First-principles data

Sc₂GaAlN₄ (P4/mmm) was studied in PBEsol, where its atomic volume equals 10.2 A^3/atom.
Within PET-OMat-S (machine-learned potential), a 2D form of BiSbS₃ is found to have a lowest optical-branch frequency at the BZ center (negative for an imaginary mode) of 41.79 cm⁻¹.
Within PBE, TiCo3O6 (R3) is found to have a mass density of 5.642 g/cm3, a mean nearest-neighbor separation of 1.905 Å, a lattice constant a of 4.913 Å, a c-axis lattice parameter of 13.55 Å and a ⟨d⟩ from the Co site to its 6 NNs of 1.976 Å.
K₂TaNbO₆ (Amm2) (biaxial ε∥ = +0.75%, (001) plane) was studied in PBEsol, where its lowest optical-branch frequency at the BZ center (negative for an imaginary mode) equals -178.3 cm⁻¹, its average ε∞ equals 5.873 and its isotropically averaged refractive index n(λ → ∞) equals 2.424. When KTa0.5Nb0.5O3 (alloy) is measured, the refractive index is 2.275 (film, at 488 nm).
Within Buckingham (force field), TiO₂ (anatase) (+1% uniaxial strain parallel to [110]) is found to have an energy difference ΔE with respect to the unstrained lattice of 0.553 meV atom⁻¹ and a σ_uniaxial (tensile > 0) of 1.588 GPa.
rhombohedral Al₄C₃ (-1% uniaxial strain parallel to [0001]) was studied in PBEsol, where its atomic volume equals 11.4 A^3/atom. In the lab, unstrained Al4C3 (R-3m) shows a volume of 11.42 Å³/atom (diffraction).
Within PBE, ordered AlAs₀.₅P₀.₅ (P3m1) is found to have an atomic volume of 22.2 A^3/atom.
CoNiAl2 (P4/mmm) was studied in PBE, where its density of states N(E) averaged over approximately EF ± 0.2 eV equals 0.462 states/eV per atom, its Fermi-surface average of vF equals 4.890 10⁵ m/s, its spin polarisation near the Fermi level equals 19.39 % and its maximum local spin moment equals 0.521 μB.
BaYAs (I4/mmm) (biaxial ε∥ = +2%, (110) plane) was studied in PBE, where its atomic volume equals 30.1 A^3/atom.
Within rev-vdW-DF2, LiSbO₂ (P4mm) (uniaxial ε_[110] = +1.6%, ε⊥ = 0) is found to have a mean nearest-neighbor separation of 2.007 Å, a shortest Sb–neighbor distance in the first coordination shell of 2.116 Å and a maximum first-shell bond length around antimony of 2.116 Å.
Within rev-vdW-DF2, B2 RuAl (Pm-3m) is found to have an atomic volume of 13.5 A^3/atom. In the lab, RuAl (Pm-3m) shows a volume of 13.39 Å³/atom (diffraction).
AuAl₃ (Fm3̄m) (keeping the AuGa₃ lattice) was studied in PBE+D3(BJ), where its Fermi-surface average of vF equals 10.14 10⁵ m/s.
A 2D form of CuGaBr₄ (biaxially strained in plane by +1%) was studied in PBEsol, where its electron affinity χ equals 4.63 eV.
Within PBEsol+D3, LiAgGa₂S₄ (I4̄2m) (remark: doubtful: it includes the strain energy of another functional's geometry) is found to have an enthalpy of formation of -0.89 eV per atom.
face-centered cubic Ru was studied in r2SCAN, where its density of states N(E) averaged over approximately EF ± 0.2 eV equals 1.040 states/eV per atom, its Fermi-surface average of vF equals 7.088 10⁵ m/s, its Voigt–Reuss–Hill shear modulus equals 194.8 GPa, its polycrystalline Young's modulus (Hill) equals 488.7 GPa, its second-order elastic constant C11 equals 502.2 GPa and its second-order elastic constant C12 equals 246.4 GPa. As measured, Ru (hcp, P63/mmc) has a shear modulus of 173 GPa and a Young's modulus of 414 GPa (293 K, static).
Within LDA, Mn₄Ni₃Pd (Im3̄m) is found to have a density of states N(E) averaged over approximately EF ± 0.4 eV of 0.912 states/eV per atom and a maximum local spin moment of 3.022 μB.